Computed values

Al2 C3 Zr5 [R-3m, No. 166], -2.4% uniaxial strain along [0001] by PBEsol → average DOS within approximately ±0.2 eV of the Fermi level 0.290 states/eV per atom, strain energy 6.935 meV atom⁻¹, uniaxial stress (tension positive) -5.610 GPa
t-selenium, +1% biaxial strain in the (11-20) plane by PBE → calculated minimum direct energy gap 0.408 eV; vs experiment: unstrained Se (P3221): smallest direct gap 1.95 eV (at an unstated temperature)
hexagonal GST [P-3m1, No. 164] by HSE06 → calculated minimum direct energy gap 0.546 eV; vs experiment: optical gap 0.5 eV (hexagonal)
C1 Hf3 N3 Zr1 [R3m, No. 160], -1% uniaxial strain along [0001] by r2SCAN → average DOS within approximately ±0.2 eV of the Fermi level 0.278 states/eV per atom